DFT results

r2SCANh predicts that Ag7PbCd4Ge4S16 in P1 has a heat of formation of -0.4 eV per atom.

r2SCAN+U predicts that ZnNiGeO4 in P4122 has a heat of formation of -1.7 eV per atom.

In experiments on Tl2SeO4 (Pnma), the formation enthalpy is -151 kcal/mol (298 K). r2SCAN+rVV10 gives beta-K2SO4-type Tl2SeO4 a heat of formation of -0.9 eV per atom.

Experimentally, AuI (P42/ncm) has a formation enthalpy of 0 eV/atom (powder, 298.15 K, evaluated thermochemical table). r2SCAN+rVV10 predicts that AuI in P42/ncm has a heat of formation of 0.0 eV per atom.

r2SCAN+rVV10 gives Pr3SeS2 in P-3m1 a heat of formation of -2.3 eV per atom.

r2SCAN gives SrS3 in P-421m a heat of formation of -1.2 eV per atom.

PBEsol predicts that In5Bi3 in I4/mcm has a heat of formation of 0.0 eV per atom.

r2SCAN+rVV10 gives SiSeS in P21/c a heat of formation of -0.6 eV per atom.

r2SCAN gives ScPd6Sn in Fm-3m a heat of formation of -0.7 eV per atom.

r2SCAN gives HfMoTc2 in Fm-3m a heat of formation of -0.3 eV per atom.

r2SCAN predicts that Zr9C2N4 in P-3c1 has a heat of formation of -1.3 eV per atom.

r2SCANh gives Hg3BeSe4 in I-42m a heat of formation of -0.4 eV per atom.

MS2 gives Ir2BeGa in Fm-3m a heat of formation of -0.5 eV per atom.

r2SCAN gives HfZrC in C2/m a heat of formation of -0.7 eV per atom.

r2SCAN predicts that Cd5TeS4 in I-4m2 has a heat of formation of -0.7 eV per atom.

r2SCAN gives Ca7ZnSc16Se32 in C2/m a heat of formation of -2.0 eV per atom.

HSEsol gives Mg16Cd7SnTe8Se16 in Pm a heat of formation of -1.1 eV per atom.

HSEsol gives Ga8Al8As8P7N in P1 a heat of formation of -0.5 eV per atom.

r2SCAN predicts that VW2MnB4 in Pmm2 has a heat of formation of -0.6 eV per atom.

r2SCAN predicts that CuCdAlS3 in C2221 has a heat of formation of -0.9 eV per atom.

r2SCAN+rVV10 gives InI2Br in P1 a heat of formation of -0.7 eV per atom.

r2SCAN+rVV10 gives Be5Te3Se2 in C2 a heat of formation of -0.6 eV per atom.

r2SCAN+rVV10 gives Zr3PbC in Cmcm a heat of formation of -0.7 eV per atom.

r2SCAN gives La4Co2Sn5 in C2/m a heat of formation of -0.7 eV per atom.